First-principles data

formula & space group & system & method & remark & result & expt. \\
\hline
tetragonal CdSe & P4$_{2}$/mnm & in the CdS lattice & Hartree-Fock & - & theoretical E$_{g}$^dir 8.177 eV & unstrained CdSe (α, P63mc): band gap 1.74 eV (298 K) \\
tetragonal ordered InP$_{0.2}$As$_{0.8}$ & I$\bar{4}$m2 & +1.2% (001) biaxial strain & HSE & - & theoretical E$_{gap}$ 0.38 eV & - \\
trigonal LaYPd$_{2}$Ga$_{2}$ & P$\bar{3}$m1 & - & HSE & - & near-Fermi-level density of states (DOS, window half-width ≈ 0.2 eV) 0.631 states/eV per atom & - \\
thortveitite-type Sc2Ge2O7 & C2/m & +1.5% biaxial strain in the (100) plane & HSE & - & theoretical E$_{gap}$ 6.16 eV & - \\
Cd4SSe2Te & R3m & +2% biaxial strain in the (10-10) plane, other dimensions held & BEEF-vdW & - & ΔE vs. the undeformed cell 5.727 meV atom⁻¹; average in-plane stress (tensile positive) 1.670 GPa & - \\
rhombohedral Zr$_{2}$InC & R3m & in the Nb$_{2}$InC lattice & r²SCAN & - & phonon-induced electrical resistivity parallel to the basal plane at 300 K 8.590 micro-ohm cm; phonon-limited electrical resistivity ρ$_{c}$ at 300 K 63.08 micro-ohm cm; EPC constant λ 0.151; electron mean free path at 300 K 17.55 nm & - \\
monoclinic Ta$_{3}$CN$_{2}$ & Cm & - & r²SCAN & - & ρ 14.69 g/cm³; mean NN distance 2.227 Å; lattice parameter a 7.711 Å; lattice constant b 2.973 Å; c-axis length 5.890 Å; cell angle beta (conventional cell) 102.7 degrees & - \\
Ir3InAl2 & P4/mmm & - & HSE12s & - & near-Fermi-level density of states (DOS, window half-width ≈ 0.2 eV) 0.209 states/eV per atom & - \\
cubic ordered BaTe$_{0.75}$S$_{0.25}$ & Pm$\bar{3}$m & - & evGW@r²SCAN & - & theoretical E$_{g}$^dir 3.221 eV & - \\
orthorhombic HfSnO$_{4}$ & Cmmm & -2.25% biaxial strain parallel to (100), zero out-of-plane strain & AM05 & - & theoretical E$_{g}$^dir 2.662 eV & - \\
orthorhombic Ga$_{2}$SiO$_{5}$ & Pnnm & - & SevenNet-0 (machine-learned potential) & - & VRH shear modulus G 59.37 GPa; polycrystalline Young's modulus (Hill) 152.8 GPa; ω$_{max}$(Γ) of the simulation cell 982.1 cm^-1; Voigt-Reuss-Hill Poisson ratio ν$_{VRH}$ 0.287; polycrystalline P-wave velocity 6.838 km/s; isotropic aggregate V$_{S}$ 3.738 km/s & - \\
tetragonal RuO$_{2}$ & P4$_{2}$/mnm & shear strain of +3.6% between the [110] and [001] directions & MACE-MPA-0 (machine-learned potential) & - & ΔE vs. the undeformed cell 3.661 meV atom⁻¹; shear component of the stress tensor 2.971 GPa & - \\
orthorhombic TiAlMoNi & Cmm2 & - & SG4 & - & theoretical E$_{gap}$ 0.00 eV & - \\
InGa3PBi3 & Pmm2 & - & GGA-PBEsol & - & ΔH$_{f}$ 0.04 eV per atom & - \\
chalcopyrite MgSiAs$_{2}$ & - & - & PBEsol+D3(BJ) & - & theoretical E$_{g}$^dir 0.949 eV & band gap 1.83 eV \\
cubic SrYAl$_{4}$ & F$\bar{4}$3m & - & PET-OMAD-S (machine-learned potential) & - & polycrystalline P-wave velocity 5.645 km/s; isotropic aggregate V$_{S}$ 3.407 km/s; elastic Debye temperature θ$_{D}$ 405.4 K & - \\
YScIn2N4 & R-3m & - & MACE-MPA-0 (machine-learned potential) & - & lowest zone-centre optic mode frequency (negative when imaginary) 67.40 cm^-1 & - \\
CuHg2GaSe4 & I-4 & - & PET-OMat-S (machine-learned potential) & - & VRH shear modulus G 19.39 GPa; polycrystalline Young's modulus (Hill) 51.53 GPa; C$_{11}$ 66.33 GPa; C$_{12}$ 43.48 GPa; C$_{13}$ 42.20 GPa; C$_{33}$ 63.11 GPa & - \\
hexagonal CaAuSi & P$\bar{6}$m2 & - & HSE & - & atomic volume 21.4 Å³ per atom & - \\
monoclinic In$_{2}$AlP$_{2}$N & Cm & - & r²SCAN & - & atomic volume 20.0 Å³ per atom & - \\
rhombohedral Zr$_{2}$CO & R$\bar{3}$m & +1% strain along the [0001] axis, no transverse cell relaxation & r²SCAN & - & mean NN distance 2.306 Å; shortest C–neighbor distance in the first coordination shell 2.272 Å; longest C–neighbour distance in the first coordination sphere 2.272 Å & - \\
rhombohedral CsYSe$_{2}$ & R$\bar{3}$m & - & LAK & doubtful: it includes the strain energy of another functional's geometry & ΔH$_{f}$ -1.97 eV per atom & - \\
monoclinic Sr$_{2}$ZnO$_{2}$Br$_{2}$ & C2/m & +0.5% (100) biaxial strain & MACE-MPA-0 (machine-learned potential) & - & ΔE vs. the undeformed cell 0.225 meV atom⁻¹; average in-plane stress (tensile positive) 0.318 GPa & - \\
Fe2PtPd & P4/mmm & - & LDA & - & ΔH$_{f}$ -0.07 eV per atom & - \\
tetragonal CsRbCaCl$_{4}$ & I4mm & -2.4% (001) biaxial strain & GGA-PBEsol & - & atomic volume 32.3 Å³ per atom & - \\
trigonal ZrV$_{2}$S$_{4}$Se$_{2}$ & P$\bar{3}$m1 & - & rVV10 & without LO-TO splitting & highest phonon wavenumber at q = 0 (without LO–TO splitting) 361 cm^-1 & - \\
rhombohedral Pb$_{6}$CdSTe$_{6}$ & R3m & - & MACE-MPA-0 (machine-learned potential) & without LO-TO splitting & highest phonon wavenumber at q = 0 (without LO–TO splitting) 206 cm^-1 & - \\
monoclinic LaYSc$_{2}$Au$_{4}$Ga$_{4}$ & C2/m & - & vdW-DF2 & - & atomic volume 22.4 Å³ per atom & - \\
monoclinic BaGeAs$_{2}$O$_{8}$ & C2/m & +1% (001) biaxial strain & HSE & - & lattice parameter a 8.265 Å; lattice constant b 5.369 Å; c-axis length 7.798 Å; ρ 4.693 g/cm³; perpendicular strain ε$_{⊥}$ along the (001) normal -0.501 % & - \\
rhombohedral AgAlS$_{2}$ & R$\bar{3}$m & - & AM05 & - & theoretical E$_{gap}$ 1.69 eV & AgAlS2 (I-42d): band gap 3.19 eV (the energy of the direct band-edge exciton, at 300 K, by thermoreflectance spectroscopy, on a single crystal) \\
Ba4SbI4Cl & Immm & - & GGA-PBEsol & - & K$_{0}$ 20 GPa & - \\
Ga2AlB3N2P4 & Cm & - & r²SCAN & - & lowest zone-centre optic mode frequency (negative when imaginary) 100.2 cm^-1 & - \\